{"formula": "ordered Ga0.5Al0.5N", "sg": "P3m1, No. 156", "case": "+3% biaxial strain in the (0001) plane, other dimensions held", "xc": "HSE06@PBE", "theoretical smallest direct gap [eV]": 3.338}
{"formula": "AlN", "case": "at 5 GPa", "expt.": "AlN (P63mc) at ambient pressure: band gap = 6.28 eV", "xc": "GW (G0W0 from PBE)", "theoretical smallest direct gap [eV]": 6.013}
{"formula": "LaAgOS", "sg": "P3m1", "xc": "LAK", "remark": "doubtful: this method may have relaxed the cell to another structure than the given one", "theoretical smallest direct gap [eV]": 0.397}
{"formula": "CsCu2Br3", "sg": "Cmcm", "case": "-3.6% biaxial strain in the (001) plane", "expt.": "unstrained CsCu2Br3 (Cmcm): optical gap = 3.89 eV (powder, photoluminescence excitation peak at room temperature)", "xc": "PBE0+D4", "theoretical smallest direct gap [eV]": 4.065}